DFT results

rhombohedral tricalcium tungstate (Ca₃WO₆) (space group R3̄) / r2SCAN meta-GGA / volume 14.0 Å³/atom; vs experimental value: Ca3WO6 (P21/c): volume 12.91 Å³/atom (diffraction)